Calculated properties

W₅Cr (space group #123) by r2SCAN+rVV10 -> calculated VBM–CBM gap 0.00 eV
Pt3In (space group Cmmm) by DFT (PBEsol) -> volume 16.0 Å³ per atom [observed: Pt3In (Pm-3m): volume 15.86 Å³/atom (diffraction)]